First-principles data

Task: estimate the HSE06 result for HfP2Sr (R-3m).
Answer: calculated E_g 0.00 eV

When the (110) surface of GaP (F-43m) is measured, the ionisation energy is 6.01 eV ((110) face) and the electron affinity is 3.45 eV (single crystal, (110) face, cleaved surface, approximate preliminary value, photoemission).
Task: estimate the HSE06, as a correction to r2SCAN+rVV10 result for the (110) surface of zinc-blende GaP (F-43m).
Answer: ionization energy I from DFT-HSE06 5.72 eV and depth of the HSE06 conduction band edge below the vacuum level at the most stable surface 3.51 eV

Task: estimate the r2SCAN+rVV10 result for the (102) surface of AgCuHgSnTe4 (I-4).
Answer: γ_surf 0.42 J/m^2

Q: What does r2SCAN give for a Nb2O15Sr4Ti3(01-18) slab (R-3m)?
A: The γ_surf is 1.16 J/m^2.

Q: What does r2SCAN+U give for F12Li2Mn5 (P21/c)?
A: The total magnetic moment per atom is 0.00 μB per atom.

Task: estimate the HSE06 result for Ca8HfO24Ti7 (I4/m).
Answer: formation enthalpy -3.27 eV atom⁻¹

Task: estimate the r2SCAN result for NaAl(CO3)(OH)2 (Imma).
Answer: total magnetic moment per atom 0.00 μB per atom

Task: estimate the r2SCAN result for the (31-3) surface of MgZn3O4 (Cm).
Answer: γ_surf 1.26 J/m^2

Q: What does r2SCAN give for the (100) surface of Zr8C4O (P-4m2)?
A: The γ_surf is 1.68 J/m^2.

Q: What does r2SCAN+rVV10 give for CaLa5Se8 (I-4) (remark: 62% if the elements aren't told apart)?
A: The relative area of the most exposed facet family in the Wulff construction is 31 %.

Q: What does r2SCAN give for MnCo4Ge6 (P-3m1)?
A: The largest local moment is 3.95 μB, the spontaneous magnetization is 0.00 T, the absolute spin polarisation at the Fermi level is 0.00 % and the E(lowest non-FM order) − E(FM) is -29 meV per magnetic atom.

Task: estimate the r2SCAN result for In2MoO6 (P321).
Answer: cell volume per atom 12.2 Å³ per atom

Task: estimate the r2SCAN+rVV10 result for a BiSbTe3(0 0 1) slab (P2/m).
Answer: γ_surf 0.16 J/m^2

Task: estimate the r2SCAN result for MnO7RuSr3 (Cmcm).
Answer: total magnetic moment per atom 0.00 μB per atom

Task: estimate the r2SCAN result for LaNO2Ti (I212121).
Answer: cell volume per atom 12.3 Å³ per atom

Task: estimate the r2SCAN result for B6GaO18Sr6Y (R-3).
Answer: cell volume per atom 12.2 Å³ per atom

Task: estimate the r2SCAN result for an α-Cd3P2(1 0 1) slab (P42/nmc).
Answer: r2SCAN energy change on adsorption of CH4 without dissociation -0.08 eV

Task: estimate the r2SCANh result for BiGe16LiO48Zn14 (R3) (non-spin-polarized).
Answer: cell volume per atom 9.9 Å³ per atom

Task: estimate the r2SCAN result for Co5U (R-3m).
Answer: theoretical density 11.23 g/cm3, energy of cohesion 4.87 eV atom⁻¹ and electronic DOS g(E_F) 0.85 per eV per atom

Q: What does r2SCAN give for a Eu3InO(1 0 0) slab (Pm-3m) (remark: on the Eu2O side of (100), N next to Eu, H to O)?
A: The dissociative chemisorption energy of NH3 with fragments on neighbouring sites at the r²SCAN level is 0.15 eV.

Task: estimate the r2SCAN result for Fe7PdSe16 (R-3).
Answer: theoretical density 7.38 g/cm3, energy relative to the most stable decomposition products 72 meV per atom and energy of cohesion 3.47 eV atom⁻¹

Task: estimate the r2SCAN result for Y3AsO6 (R-3).
Answer: total magnetic moment per atom 0.00 μB per atom

Q: What does HSE06 give for AgGeSiP3 (Cc)?
A: The calculated E_g is 0.57 eV.

Task: estimate the r2SCAN result for Hf2Si4Ta3 (P21/c).
Answer: cell volume per atom 16.2 Å³ per atom